DFT results

Crystal & Symmetry & Functional & Cell volume per atom [Å³/atom] & expt. \\
\hline
Hf$_7$WGa$_8$Ge$_8$ & Pm, no. 6 & DFT (r2SCAN) & 17.3 & - \\
Mg$_3$HgTe$_4$ & P$\bar{4}$3m, no. 215 & r2SCAN+rVV10 & 33.7 & - \\
Cu$_{24}$As$_7$S$_{32}$At & Cm, no. 8 & r2SCANh & 18.4 & - \\
Cu$_3$Zn$_2$TaO$_6$ & C2/m, no. 12 & HSEsol & 11.7 & - \\
FeVO4 & Cmcm & hybrid DFT (HSE06) & 11.9 & volume 11.86 Å³/atom (diffraction) \\
Fe3Co & P42/mmc & DFT (r2SCAN) & 11.5 & - \\
Ba$_2$SrMgTa$_2$O$_9$ & P$\bar{3}$m1, no. 164 & DFT (r2SCAN) & 13.4 & - \\
Fe$_6$SnSb$_3$ & P6$_3$/m, no. 176 & DFT (r2SCAN) & 17.9 & - \\
Ho2ZrOs2Si3 & Cmcm & DFT (r2SCAN) & 18.2 & - \\
hexachlorobenzene (C$_6$Cl$_6$) & - & r2SCAN+rVV10 & 17.9 & - \\
BeSn(BO$_3$)$_2$ & R$\bar{3}$, no. 148 & DFT (r2SCAN) & 8.5 & - \\
RbSc$_4$TaB$_8$O$_2$ & R$\bar{3}$m, no. 166 & r2SCAN+rVV10 & 10.8 & - \\
CaEu$_2$Ag$_2$ & Cmmm, no. 65 & DFT (r2SCAN) & 32.0 & - \\
MgTlAs & R$\bar{3}$m, no. 166 & rev-vdW-DF2 & 27.1 & - \\
KYO2 & P63/mmc & hybrid DFT (HSE06) & 16.0 & - \\
MoTeSe & P321, no. 150 & rev-vdW-DF2 & 23.9 & - \\